{"formula": "La5Ga2", "sg": "C2/c", "xc": "PBEsol", "volume [Å³ per atom]": 29}
{"formula": "TiNi2Si2", "sg": "P4/nmm", "xc": "r2SCAN", "volume [Å³ per atom]": 13}
{"formula": "WMo2Se6", "sg": "Cm", "xc": "r2SCAN+D3(BJ)", "volume [Å³ per atom]": 21}
{"formula": "AlB2-type BaGa2", "sg": "P6/mmm", "xc": "PET-OMAD-S (machine-learned potential)", "volume [Å³ per atom]": 28}
{"formula": "cotunnite-type manganese(II) fluoride", "sg": "Pnma", "experimental value": "MnF2 (P42/mnm): volume 13.11 Å³/atom (diffraction)", "xc": "r2SCAN", "remark": "not the ground state", "volume [Å³ per atom]": 11}
{"formula": "NiAl6", "sg": "R-3", "xc": "r2SCAN", "volume [Å³ per atom]": 15}
{"formula": "Sr2Pd2Ga", "sg": "C2/c", "xc": "PBEsol", "volume [Å³ per atom]": 23}
{"formula": "Ti2Ag3", "sg": "P4/nmm", "xc": "PBEsol", "volume [Å³ per atom]": 16}